DFT results

Crystal  Symmetry  Theory  Remark  Result  lab value
chromium germanium carbide MAX phase  -  r2SCANh  -  spin moment per Cr atom 2.27 Bohr magnetons  -
A15 V₃Ge  -  vdW-DF3-opt2  -  bulk modulus B 194 GPa  bulk modulus 173 GPa (4.2 K)
calcite-type ferric borate  R3̄c  r2SCANh  without LO-TO splitting  maximum zone-center phonon frequency (no LO-TO splitting) 1240 cm-1  -
Heusler Ni₂NbSn  -  DFT-r2SCAN  -  cohesive energy E_coh 4.91 eV per atom  -